Simulation summary

* Ti5Rh4Al (P4/mmm), on the lattice of Ti5Mo4Al: r²SCAN spectral reflectance at 589 nm 45.33 %, index of refraction at 589 nm 3.379, imaginary refractive index (589 nm) 2.355, index of refraction at 193 nm 1.068, imaginary refractive index (193 nm) 2.469
* C9H5N (P-1), at 1.5 GPa: r²SCAN+D3(BJ) average volume per atom 9.7 Å^3/atom; vs measured: C9H5N (P-1) at ambient pressure: volume 11.28 Å³/atom (120 K, diffraction)
* SrZrO3 (R-3): PBEsol Hill-averaged shear modulus GH 50.87 GPa, Young's modulus E in the Hill approximation 134.2 GPa, C11 234.2 GPa, C12 122.3 GPa, C13 71.89 GPa; vs measured: SrZrO3 (perovskite, Pnma): Young's modulus 170 GPa
* Pd4Cu3Ge (I4/mmm), (001)-plane biaxial strain: +2.4%: PBEsol density of electronic states g(E) within roughly 0.2 eV on either side of the Fermi level 0.331 states/eV per atom, E_strained − E_unstrained 8.780 meV/atom, average in-plane stress (tensile positive) 4.573 GPa
* Mn6NiAs2 (P-62m): HISS density of electronic states g(E) within roughly 0.2 eV on either side of the Fermi level 0.139 states/eV per atom, spin polarization near EF 36.90 %, maximum spin magnetic moment on a single atom 4.570 μ_B
* Tl3SeO4F (I4/mcm): HSE06 ρ_calc 7.256 g/cm³, average nearest-neighbor distance 2.172 angstrom, cell parameter a 7.702 angstrom, lattice parameter c 11.96 angstrom, average first-shell bond length around the Tl site 2.987 angstrom
* KSrSiO3F (P-6m2): PBEsol formation energy per atom -2.68 eV atom⁻¹
* CsKLaBiS4 (P2/m): r²SCAN average volume per atom 30.4 Å^3/atom
* H8NC3Cl (P2_1/c): r²SCAN average volume per atom 9.5 Å^3/atom; vs measured: volume 9.42 Å³/atom (296 K, diffraction)
* Fe2Pt3Ni2 (I4mm): PET-OMat-S (machine-learned potential) average volume per atom 13.3 Å^3/atom
* BaTiS4 (C2/c), (100)-plane biaxial strain: -1%: r²SCAN average volume per atom 27.6 Å^3/atom
* NbRu4Mo5 (P4/mmm): PET-OMat-S (machine-learned potential) average volume per atom 15.4 Å^3/atom
* Ta5Cr2 (R-3m): r²SCAN ρ_calc 14.80 g/cm³, average nearest-neighbor distance 2.629 angstrom, cell parameter a 4.529 angstrom, lattice parameter c 19.11 angstrom, mean distance d_avg of the 8 nearest atoms from the Cr site 2.713 angstrom
* C6H8N2O2S (P2_1/c): rVV10 formation energy per atom -0.30 eV atom⁻¹
* AlNi2Cu5 (C2/m), at 5 GPa: PBEsol density of electronic states g(E) within roughly 0.2 eV on either side of the Fermi level 0.389 states/eV per atom
* CoPt6In (P4/mmm): MACE-MPA-0 (machine-learned potential) (remark: not the ground state) formation energy per atom -0.20 eV atom⁻¹